First-principles data

Compound	Symmetry	Functional	Remark	Result	measured
Mn5GeSi2	Cmcm	DFT (r2SCAN)	-	formation energy per atom -0.31 eV atom⁻¹	-
Zn2RhCe	Cmcm	DFT (r2SCAN)	-	volume per atom 18.5 Å³/atom	-
CdAsS3	C2/m	r2SCAN+rVV10	-	net spin moment 0.00 Bohr magnetons per atom	-
Cd2SrCl6	P-31m	a hybrid's calculation of manganese's light (HSE06 ΔSCF on r2SCAN+U's structure, scaled to measurement)	-	luminescence energy of divalent manganese 2.026 eV	-
PdLiSb(10-13) surface	P63/mmc	DFT (r2SCAN)	-	surface energy per unit area 0.57 J/m²	-
AlLa2Te	Cmcm	r2SCAN+rVV10	-	lowest E_f (antisite pair) 1.00 eV	-
tetragonal pentatungsten trisilicide(112) surface	-	DFT (LDA)	-	work function φ 4.82 eV	-
niobium triselenide (NbSe3)	P21/m	r2SCAN+rVV10	-	mass per unit volume 6.30 g cm⁻³; energy relative to competing phases -23 meV atom⁻¹; cohesion energy 4.52 eV atom⁻¹; DOS at EF 0.17 per eV per atom	NbSe3 (monoclinic, Pm): density = 6.406 g/cm³
La3SbS6	Cmc21	r2SCAN+rVV10	-	volume per atom 27.1 Å³/atom	-
VAl31O48	R3	DFT (r2SCAN)	the magnetic order is undecided	highest magnetic moment on any atom 1.49 μB; magnetisation μ0M 0.03 T; FM stabilisation energy against the most favourable competing order 0.0 meV per magnetic atom	-
rock-salt niobium monocarbide	-	r2SCAN+rVV10	-	volume per atom 11.2 Å³/atom	volume = 11.16 Å³/atom (diffraction)
ordered ZnSe0.75S0.25	R3m	derived from HSE06, and from the study of doping limits (r2SCAN+rVV10, against HSE06's band edges)	-	energy span from the hole-doping limit to the electron-doping limit 3.05 eV	-